Computed values

With r2SCAN, we obtain for CsNb(PO4)2 in C2/m a clamped-ion dielectric permittivity ε(∞) of 2.98, a min. optical phonon freq. of 36 1/cm, a wavenumber of the highest vibrational mode at the Brillouin zone center with TO–LO splitting of 1282 1/cm, a maximum principal refractive index n_max of 1.77 and a maximum principal value of the niobium Born effective charge tensor of 7.72 e.

Calculations on WOBr3 in Immm with r2SCAN yield a clamped-ion dielectric permittivity ε(∞) of 5.78, a min. optical phonon freq. of -29 1/cm, a wavenumber of the highest vibrational mode at the Brillouin zone center with TO–LO splitting of 740 1/cm, a maximum principal refractive index n_max of 2.73 and a maximum principal value of the tungsten Born effective charge tensor of 11.73 e.

Calculations on KNa2PO4 in P-1 with r2SCAN yield a clamped-ion dielectric permittivity ε(∞) of 2.30.

Calculations on NaBBr4 in I41/a with r2SCAN yield a clamped-ion dielectric permittivity ε(∞) of 2.97.

With r2SCAN, we obtain for Mg2WRe2O12 in C2/c a clamped-ion dielectric permittivity ε(∞) of 2.51, a lowest optical phonon frequency at Γ of 39 1/cm and a wavenumber of the highest vibrational mode at the Brillouin zone center with TO–LO splitting of 1041 1/cm.

Calculations on HgPt4S5 in P2/c with r2SCAN yield a clamped-ion dielectric permittivity ε(∞) of 12.43.

With r2SCAN, we obtain for LiTmO2 in Pnma a clamped-ion dielectric permittivity ε(∞) of 3.49, a min. optical phonon freq. of 59 1/cm, a wavenumber of the highest vibrational mode at the Brillouin zone center with TO–LO splitting of 720 1/cm and an in-phase vibration frequency of Li and its periodic replicas of 446 1/cm.

Calculations on NaLiCu2O4 in P-1 with r2SCAN yield a clamped-ion dielectric permittivity ε(∞) of 5.64, a min. optical phonon freq. of 117 1/cm, a wavenumber of the highest vibrational mode at the Brillouin zone center with TO–LO splitting of 725 1/cm and an in-phase vibration frequency of Li and its periodic replicas of 274 1/cm.

Calculations on Mg2TaN3 in Cmc21 with r2SCAN yield a clamped-ion dielectric permittivity ε(∞) of 4.89, a lowest optical phonon frequency at Γ of 136 1/cm, a wavenumber of the highest vibrational mode at the Brillouin zone center with TO–LO splitting of 873 1/cm and an average frequency ω_avg of the polar lattice vibrations of 444 1/cm.

Calculations on CaBiO2Br in P21/m with HSE06 yield a clamped-ion dielectric permittivity ε(∞) of 3.82, a lowest optical phonon frequency at Γ of 50 1/cm and a wavenumber of the highest vibrational mode at the Brillouin zone center with TO–LO splitting of 614 1/cm.

Calculations on HgSCN in C2/m with r2SCAN yield a clamped-ion dielectric permittivity ε(∞) of 4.72.

Calculations on SrAlF5 in I4/m with r2SCAN yield a clamped-ion dielectric permittivity ε(∞) of 2.07, a lowest optical phonon frequency at Γ of -77 1/cm and a wavenumber of the highest vibrational mode at the Brillouin zone center with TO–LO splitting of 757 1/cm.

With r2SCAN, we obtain for Zr3TiO8 in I-42m a clamped-ion dielectric permittivity ε(∞) of 5.26, a lowest optical phonon frequency at Γ of 103 1/cm, a wavenumber of the highest vibrational mode at the Brillouin zone center with TO–LO splitting of 799 1/cm and an average frequency ω_avg of the polar lattice vibrations of 129 1/cm.

With r2SCAN, we obtain for RbB2F7 in P2/c a clamped-ion dielectric permittivity ε(∞) of 1.72.

With HSE06, we obtain for K2NaInF6 in Fm-3m a clamped-ion dielectric permittivity ε(∞) of 1.93, a lowest optical phonon frequency at Γ of -79 1/cm and a wavenumber of the highest vibrational mode at the Brillouin zone center with TO–LO splitting of 528 1/cm.

With r2SCAN, we obtain for Na5Ge(PO4)3 in R32 a clamped-ion dielectric permittivity ε(∞) of 2.50, a min. optical phonon freq. of 40 1/cm, a wavenumber of the highest vibrational mode at the Brillouin zone center with TO–LO splitting of 1187 1/cm and a dielectric factor 1/ε∞ − 1/ε0 in the Fröhlich coupling of 0.317.

Calculations on LuCuTeSe in P3m1 with r2SCAN yield a clamped-ion dielectric permittivity ε(∞) of 9.34, a lowest optical phonon frequency at Γ of 67 1/cm and a phonon ω_max of 212 1/cm.

With r2SCAN, we obtain for Li2PdS2 in Immm a clamped-ion dielectric permittivity ε(∞) of 6.73.

Calculations on Ba2MgF6 in I4/mmm with r2SCAN yield a clamped-ion dielectric permittivity ε(∞) of 2.42.

In experiments on GaS (P63/mmc), the electronic permittivity is 7.2 (in the basal plane, at 295 K, by far-infrared transmission, on a single crystal). With r2SCAN, we obtain for 2H-GaS a clamped-ion dielectric permittivity ε(∞) of 5.86.

With r2SCAN, we obtain for ZnBe(SeCN)4 in I-4 a clamped-ion dielectric permittivity ε(∞) of 3.43, a lowest optical phonon frequency at Γ of 53 1/cm and a wavenumber of the highest vibrational mode at the Brillouin zone center with TO–LO splitting of 2234 1/cm.

Calculations on Na2CeSe3 in Cmmm with r2SCAN yield a clamped-ion dielectric permittivity ε(∞) of 6.72.

Calculations on Rb2W4O13 in P1 with r2SCAN yield a clamped-ion dielectric permittivity ε(∞) of 4.37, a lowest optical phonon frequency at Γ of 36 1/cm, a wavenumber of the highest vibrational mode at the Brillouin zone center with TO–LO splitting of 994 1/cm and an average frequency ω_avg of the polar lattice vibrations of 92 1/cm.

With r2SCAN, we obtain for ThTiO4 in P21/c a clamped-ion dielectric permittivity ε(∞) of 5.29, a lowest optical phonon frequency at Γ of 54 1/cm, a wavenumber of the highest vibrational mode at the Brillouin zone center with TO–LO splitting of 812 1/cm and an average frequency ω_avg of the polar lattice vibrations of 175 1/cm.

With r2SCAN, we obtain for Ca2ScSbO6 in R3 a clamped-ion dielectric permittivity ε(∞) of 3.85, a lowest optical phonon frequency at Γ of 114 1/cm, a wavenumber of the highest vibrational mode at the Brillouin zone center with TO–LO splitting of 766 1/cm and an average frequency ω_avg of the polar lattice vibrations of 161 1/cm.

Calculations on CdAlCl4 in C2/m with r2SCAN yield a clamped-ion dielectric permittivity ε(∞) of 2.93.

Calculations on Tl2Ac2CdSe5 in P3m1 with r2SCAN yield a clamped-ion dielectric permittivity ε(∞) of 6.66, a lowest optical phonon frequency at Γ of 20 1/cm and a phonon ω_max of 208 1/cm.

With r2SCAN, we obtain for Li2MgGeO4 in Pmn21 a clamped-ion dielectric permittivity ε(∞) of 2.81, a lowest optical phonon frequency at Γ of 125 1/cm, a wavenumber of the highest vibrational mode at the Brillouin zone center with TO–LO splitting of 822 1/cm, a lowest polar phonon frequency of 268 1/cm and a static birefringence Δn(0) of 0.21.

Calculations on Ra3Ga3NbSi2O14 in C2 with r2SCAN yield a clamped-ion dielectric permittivity ε(∞) of 3.45, a lowest optical phonon frequency at Γ of -47 1/cm and a wavenumber of the highest vibrational mode at the Brillouin zone center with TO–LO splitting of 1022 1/cm.

With r2SCAN, we obtain for CsLiCdS2 in P3m1 a clamped-ion dielectric permittivity ε(∞) of 4.27, a min. optical phonon freq. of 54 1/cm, a wavenumber of the highest vibrational mode at the Brillouin zone center with TO–LO splitting of 355 1/cm and an in-phase vibration frequency of Li and its periodic replicas of 294 1/cm.

With r2SCAN, we obtain for Ga2SnSiS6 in P1 a clamped-ion dielectric permittivity ε(∞) of 5.83.

Calculations on Ba2AcN2I in Pc with r2SCAN yield a clamped-ion dielectric permittivity ε(∞) of 6.16, a lowest optical phonon frequency at Γ of 30 1/cm, a wavenumber of the highest vibrational mode at the Brillouin zone center with TO–LO splitting of 434 1/cm and an average frequency ω_avg of the polar lattice vibrations of 70 1/cm.